compound & space group & system & theory & remark & result & experiment \\
\hline
LiYF₄ & I4₁/a, No. 88 & - & vdW-DF2 & - & longitudinal speed of sound 5.73 km/s; transverse speed of sound 2.99 km/s; Debye temperature 425 K & - \\
LiCu₃TiS₄ & P4̄3m, No. 215 & - & DFT-HSE06 & - & formation energy -0.98 eV per atom & - \\
Si & - & - & SCAN & without LO-TO splitting & highest zone-center phonon frequency 523 cm⁻¹ & highest zone-centre phonon = 520 cm⁻¹ (diamond cubic, single crystal, micro-Raman) \\
β-Ga2O3 & C2/m & - & PBE0 & - & elastic constant C33 360 GPa; elastic constant C44 51.7 GPa; elastic constant C66 99.7 GPa & - \\
calomel (HgCl) & - & - & DFT (LDA) & - & highest phonon at Γ with LO-TO splitting 277 cm⁻¹ & - \\
hexagonal P4O10 & R3c & - & r²SCAN+rVV10 & - & volume 13.6 Å³ per atom & volume = 14.48 Å³/atom (diffraction) \\
SmBiW₂O₉ & Pnma, No. 62 & - & B3LYP & - & volume 14.7 Å³ per atom & volume = 14.09 Å³/atom (293 K, diffraction) \\
KF & Fm-3m & - & r²SCANh & - & electronic permittivity 1.90 & electronic permittivity = 1.85 \\
rock-salt TbN & - & - & optB88-vdW & - & isotropic shear modulus 125 GPa; isotropic Young's modulus 300 GPa; isotropic Poisson's ratio 0.200; elastic constant C11 347 GPa; elastic constant C12 76.9 GPa; elastic constant C13 76.9 GPa & - \\
Ta₄AlC₃ MAX phase & - & - & r²SCAN0 & - & formation energy -0.74 eV per atom & - \\
sigma-Ta₂Al & - & - & HSEsol & - & lattice constant a 9.854 Å; lattice constant c 5.151 Å & a = 9.828, c = 5.232 Å (Nb2Al type) \\
MnGeP₂ & I4̄2d, No. 122 & geometry optimized with r2SCAN & PBEsol+DMFT at 600 K, paramagnetic & - & calculated band gap 0.90 eV & - \\